formula, symmetry, system, experiment, method, result
MoLiN2, R3m, +1% biaxial strain in the (10-10) plane, "unstrained MoLiN2 (R3m): a = 2.867, c = 15.801 Å (powder, neutron diffraction)", DFT (PBE), unit cell dimension a 2.900 Å; lattice parameter c 16.17 Å; crystal density 5.498 g/cm^3; avg. NN distance rNN 2.094 Å; d_min(N–first shell) 2.071 Å; maximum distance from N to its first-shell neighbors 2.450 Å
SbBN2, P-3m1, "+4.5% uniaxial strain along [0001], other dimensions held", -, rev-vdW-DF2, avg. NN distance rNN 1.844 Å; d_min(B–first shell) 1.652 Å; maximum distance from B to its first-shell neighbors 1.652 Å
Fe6CuNi, P4/mmm, -, -, EAM (force field), GH 64.68 GPa; Hill Young's modulus EH 170.7 GPa; elastic stiffness constant C11 277.4 GPa; elastic stiffness constant C12 62.30 GPa; elastic stiffness constant C13 136.9 GPa; elastic stiffness constant C33 192.9 GPa
FeCuBaYO5, P4mm, -1.5% biaxial strain in the (001) plane, -, DFT (PBEsol), DOS near EF (about ±0.2 eV) 0.224 states/eV per atom; largest atomic spin magnetic moment 3.549 μ_B